Computed values

When a nitrogen atom occupying a sulfur lattice site (N_S) in rhombohedral LaCu3S3 (R-3, no. 148) (1 in 12) is calculated with r²SCAN, the theoretical width of the largest electronic gap close to E_F is 1.340 eV and the theoretical E_gap (HOMO-LUMO) is 0.000 eV. When C40 CrSi2 (P6_222, no. 180) is calculated with sX-LDA, the theoretical width of the largest electronic gap close to E_F is 1.603 eV and the theoretical E_gap (HOMO-LUMO) is 1.603 eV. Measurements on it find a band gap of 0.35 eV (C40, single crystal). We ran GFN1-xTB (tight binding) on triclinic Ge2Si (P1, no. 1) and found that its theoretical width of the largest electronic gap close to E_F is 0.227 eV and its theoretical E_gap (HOMO-LUMO) is 0.227 eV. When tetragonal Rb2MnF5 (P4/mmm, no. 123) is calculated with RS-DDH, the theoretical width of the largest electronic gap close to E_F is 6.958 eV, the theoretical E_gap (HOMO-LUMO) is 6.958 eV and the maximum spin magnetic moment on a single atom is 3.489 μB. Experiment gives it an ordered moment of 3.3 μB (for Mn, neutron powder diffraction). When a tungsten atom occupying a gallium lattice site (W_Ga) in chalcopyrite AgGaS2 (I-42d, no. 122) (1 in 10) is calculated with v2-sregTM, the theoretical width of the largest electronic gap close to E_F is 1.065 eV and the theoretical E_gap (HOMO-LUMO) is 0.000 eV. In experiments on undoped AgGaS2 (chalcopyrite, I-42d), the band gap is 2.64 eV (298 K, direct). We ran HSE on monoclinic Ge8SSe2Te5 (Pm, no. 6) and found that its theoretical width of the largest electronic gap close to E_F is 0.593 eV and its theoretical E_gap (HOMO-LUMO) is 0.593 eV. We ran r2SCAN50 on monoclinic Ca5As4P4 (C2/m, no. 12) and found that its theoretical width of the largest electronic gap close to E_F is 3.943 eV and its theoretical E_gap (HOMO-LUMO) is 3.943 eV. When a free-standing 2D crystal of Hf2TiS6 is calculated with r²SCAN, the theoretical width of the largest electronic gap close to E_F is 1.075 eV and the theoretical E_gap (HOMO-LUMO) is 1.075 eV.